First-principles data

MgTiF6 (magnesium hexafluorotitanate) (Fm-3m)
functional: PET-MAD-S 1.6 (machine-learned potential)
volume: 14.2 Å3/atom

O5PTa (P4/nmm), at 5 GPa
functional: HSE06
calculated smallest valence-to-conduction band gap at the same k-point: 5.966 eV

PPtSc (P-6m2)
functional: HSE06
N(E) within ~0.2 eV of E_F: 0.308 states/eV per atom
average Fermi velocity: 6.476 10⁵ m/s
modulus of rigidity (Hill average): 44.17 GPa
E_VRH: 120.6 GPa
elastic stiffness constant C11: 279.5 GPa
elastic stiffness constant C12: 225.3 GPa

Au4Si (I-42m), -4.5% uniaxial deformation along [110]
functional: PBEsol
lowest ω_opt(Γ) (< 0 if imaginary): 26.68 cm⁻¹

CsGeI6Sb (P312), at 1 GPa
functional: r2SCAN
remark: without LO-TO splitting
top zone-centre optical mode: 164 cm⁻¹

Nb5V (C2/m)
functional: PBEsol+DMFT
calculated E_gap: 0.00 eV

wurtzite boron phosphide (P6_3mc), (10-10) biaxial strain, ε = +0.5%
functional: PBEsol+D3(BJ)
volume: 11.6 Å3/atom
expt.: unstrained BP (F-43m): volume 11.77 Å³/atom (diffraction)

CdCu2S2SnTe2 (Fmm2)
functional: HSE06
calculated smallest valence-to-conduction band gap at the same k-point: 0.552 eV

MgSnZn (F-43m)
functional: LDA (VWN)
N(E) within ~0.2 eV of E_F: 0.239 states/eV per atom
average Fermi velocity: 9.158 10⁵ m/s

Hf2N4OSTi2 (Amm2)
functional: SCAN+rVV10
volume: 16.7 Å3/atom

SnSiO4 (Cmmm), +1% uniaxial strain along [001]
functional: RS-DDH
calculated E_gap: 4.74 eV

Au3CoNi2O6 (C2/m)
functional: HSE06
remark: not the ground state
N(E) within ~0.4 eV of E_F: 0.260 states/eV per atom
near-E_F spin polarization: 49.96 %
largest on-site spin moment: 1.652 μ_B

ScPt2In (I-4m2)
functional: PBEsol
remark: without LO-TO splitting
top zone-centre optical mode: 260 cm⁻¹

CaSb2Ti (R3m)
functional: HSE06
calculated E_gap: 0.00 eV

AgBiMg (C2/m)
functional: PBEsol
K_0: 49 GPa

Si5Sn3 (Cm)
functional: LDA
volume: 24.1 Å3/atom

HgMg2S5Zn2 (R3m)
functional: r2SCAN
volume: 22.0 Å3/atom

AuCu4Pd (F-43m)
functional: PBEsol
lowest ω_opt(Γ) (< 0 if imaginary): 64.31 cm⁻¹

PdRu (P4/nmm)
functional: revTPSS
volume: 14.0 Å3/atom

AgNi2Sn (P4/mmm)
functional: AM05
volume: 14.3 Å3/atom

Cu2GaTi (P4/mmm)
functional: TM
E_f: -0.19 eV per atom

L12 PbPt3
functional: r2SCAN
N(E) within ~0.2 eV of E_F: 0.282 states/eV per atom
average Fermi velocity: 3.034 10⁵ m/s

Ca2AgAu (Fm-3m)
functional: r2SCAN
K_0: 48 GPa

Mg3O5Zn2 (Immm)
functional: PET-OMat-S (machine-learned potential)
volume: 9.9 Å3/atom

half-Heusler MgCuSb (F-43m)
functional: HISS
remark: without LO-TO splitting
top zone-centre optical mode: 206 cm⁻¹

InAl4SbP4 (Cm)
functional: r2SCAN+SOC
E_f: -0.55 eV per atom

ilmenite-type zinc metasilicate (R-3)
functional: HSE06
calculated E_gap: 5.96 eV

RhCu5 (Cmmm), +5.4% shear strain between [100] and [001]
functional: r2SCAN
lowest ω_opt(Γ) (< 0 if imaginary): 141.9 cm⁻¹

AlGa2InP4 (I-4)
functional: HSE06
remark: doubtful: it includes the strain energy of another functional's geometry
mixing energy relative to In3AlP4 and Ga3AlP4 in the I-42m structure: 8.842 meV per atom

CuZr2 (C2/m), at 7.5 GPa
functional: PBEsol
calculated E_gap: 0.00 eV
expt.: CuZr2 (I4/mmm) at ambient pressure: band gap 0 eV (a metal, no gap)

Pb4SSeSn2Te4 (Cm)
functional: LDA
remark: doubtful: the gap is so narrow that the bands may be inverted
electron effective mass m*: 0.11 m₀

ZnZrF6 (zinc hexafluorozirconate) (R-3)
functional: PBEsol
remark: without LO-TO splitting
top zone-centre optical mode: 652 cm⁻¹